{"compound": "MgRu2", "space_group": "Fd-3m", "method": "MACE-MPA-0 (machine-learned potential)", "energy of formation [eV per atom]": 0.17}
{"compound": "orthorhombic niobium tungsten silicide NbWSi4", "space_group": "Cmmm, orthorhombic", "method": "DFT (r2SCAN)", "energy of formation [eV per atom]": -0.37}
{"compound": "Cr3Si-type Mo3Al", "method": "DFT (r2SCAN)", "energy of formation [eV per atom]": -0.26}
{"compound": "TiWCo6", "space_group": "P-6m2", "method": "DFT (PBEsol)", "energy of formation [eV per atom]": -0.23}
{"compound": "rhombohedral vanadium titanium carbide VTiC", "space_group": "R3m, rhombohedral", "method": "DFT (r2SCAN)", "energy of formation [eV per atom]": -0.63}
{"compound": "hexagonal barium aluminum silicide BaAlSi", "space_group": "P-6m2, hexagonal", "method": "PET-OMAD-S (machine-learned potential)", "energy of formation [eV per atom]": -0.39}
{"compound": "A15 Mo3Ge", "space_group": "Pm-3n", "method": "TPSS", "remark": "doubtful: it includes the strain energy of another functional's geometry", "energy of formation [eV per atom]": -0.19, "observed": "formation enthalpy = -21 kJ/mol"}
{"compound": "trigonal Ga3NP2", "space_group": "P3m1, trigonal", "method": "PET-OMAD-S (machine-learned potential)", "energy of formation [eV per atom]": -0.26}
{"compound": "hexagonal lanthanum scandium oxide LaScO3", "space_group": "P-6m2, hexagonal", "method": "DFT (PBEsol)", "energy of formation [eV per atom]": -3.27}
{"compound": "tetragonal calcium germanide CaGe2", "space_group": "I4/mmm, tetragonal", "method": "rev-vdW-DF2", "energy of formation [eV per atom]": -0.28}
{"compound": "trigonal intermetallic Sc3Rh2Au", "space_group": "P-3m1, trigonal", "method": "DFT (PBEsol)", "energy of formation [eV per atom]": -0.88}
{"compound": "B2 TiRu", "space_group": "Pm-3m", "method": "DFT-LDA", "energy of formation [eV per atom]": -0.76, "observed": "formation enthalpy = -154 kJ/mol (by calorimetry)"}